DFT results

crystal & symmetry & case & method & remark & result & measured \\
\hline
YLaS3 & P3m1 & +2.4% uniaxial strain along [0001] & PET-OMAD-S (machine-learned potential) & - & energy relative to the unstrained cell 1.980 meV/atom; uniaxial stress, positive in tension 1.055 GPa & - \\
HCoSe2 & Cmcm & - & LDA & - & density of states within about 0.2 eV of the Fermi level 0.382 states/eV per atom & - \\
zinc-blende BP & F-43m & - & HSE06@PBE & - & calculated smallest direct gap 4.299 eV & BP (F-43m): smallest direct gap = 4.25 eV (film, photo- and electroreflectance) \\
cubic CsGeI3 & Pm-3m & - & PBEsol & - & volume 40.5 Å³/atom & CsGeI3 (R3m): volume = 42.79 Å³/atom (293 K, diffraction) \\
CuCo2 & P-3m1 & - & PBEsol & - & density of states within about 0.4 eV of the Fermi level 0.916 states/eV per atom; spin polarisation near the Fermi level -53.17 %; largest spin moment on one atom 1.579 μB & - \\
ZnMgO2 & P3m1 & +1.6% uniaxial strain along [0001] & PBE & - & mean transverse strain -0.469 % & - \\
ZnCdSSe & P3m1 & - & PBE+D3(BJ) & without LO-TO splitting & top optical phonon 278 cm-1 & - \\
wurtzite SiC & - & -1.2% biaxial strain in the (10-10) plane & PBE & - & hole mass (harmonic mean over directions) 0.765 m_e & unstrained SiC (α, hexagonal, P63mc): hole mass = 1 m_e \\
AlB5As6 & Pm & - & GFN1-xTB (tight binding) & - & volume 14.4 Å³/atom & - \\
Al3W & I4/mmm & - & PBEsol & - & density of states within about 0.2 eV of the Fermi level 0.666 states/eV per atom & - \\
anatase TiO2 & I41/amd & +4.5% shear strain between [100] and [001] & PBEsol & - & mean distance to the nearest neighbour 1.927 Å; shortest distance from Ti to its first shell of neighbours 1.925 Å; longest distance from Ti to its first shell of neighbours 1.989 Å & - \\
Al5V2 & P4/mbm & - & LDA & - & density of states within about 0.4 eV of the Fermi level 0.605 states/eV per atom & - \\
ReMoTe4 & P-6m2 & at 3 GPa & rVV10 & - & spin polarisation near the Fermi level 29.89 %; largest spin moment on one atom 0.452 μB & - \\
In4AlP5 & R3m & +2% uniaxial strain along [0001] & PBEsol & - & lattice constant a 4.080 Å; lattice constant c 51.23 Å; density 4.324 g/cm³; mean distance to the nearest neighbour 2.495 Å; shortest distance from P to its first shell of neighbours 2.382 Å; longest distance from P to its first shell of neighbours 2.583 Å & - \\
WZrN2 & R-3m & - & r²SCAN & doubtful: it includes the strain energy of another functional's geometry & energy of formation -0.92 eV/atom & - \\
Al3GaN4 & Pm & Pm order with 38% unlike pairs & PBEsol & - & volume 10.7 Å³/atom & - \\
Ti2CaBaO6 & P4/mmm & - & PBE & - & volume 12.3 Å³/atom & - \\
Zn3SeTe2 & P3m1 & - & MACE-MPA-0 (machine-learned potential) & - & shear modulus (Hill average) 21.19 GPa; Young's modulus (Hill average) 55.29 GPa; elastic constant C11 81.58 GPa; elastic constant C12 34.02 GPa; elastic constant C13 26.58 GPa; elastic constant C33 86.47 GPa & - \\
TaMn & Cmmm & - & LDA & - & density of states within about 0.2 eV of the Fermi level 1.111 states/eV per atom; mean Fermi velocity 3.595 10⁵ m/s; largest spin moment on one atom 0.000 μB & - \\
Heusler YCu2In & Fm-3m & - & SevenNet-l3i5 (machine-learned potential) & - & volume 18.4 Å³/atom & volume = 17.98 Å³/atom (diffraction) \\
rock-salt NaCl & Fm-3m & - & GW (G₀W₀@PBE) & - & calculated band gap 8.12 eV & band gap = 8.97 eV \\
rock-salt GeSe & Fm-3m & - & r²SCAN & - & lattice constant a 5.619 Å; density 5.676 g/cm³; mean distance to the nearest neighbour 2.810 Å; shortest distance from Se to its first shell of neighbours 2.810 Å; longest distance from Se to its first shell of neighbours 2.810 Å & a = 5.73 Å (high-temperature cubic B1); GeSe (orthorhombic, Pnma): density = 5.56 g/cm³ \\
SnMn6Ge & P4/mmm & - & PBE & not the ground state & density of states within about 0.2 eV of the Fermi level 1.071 states/eV per atom; spin polarisation near the Fermi level -4.12 %; largest spin moment on one atom 2.170 μB & - \\
HfSSe & P-3m1 & at 8 GPa & r2SCAN+rVV10 & - & volume 20.6 Å³/atom & - \\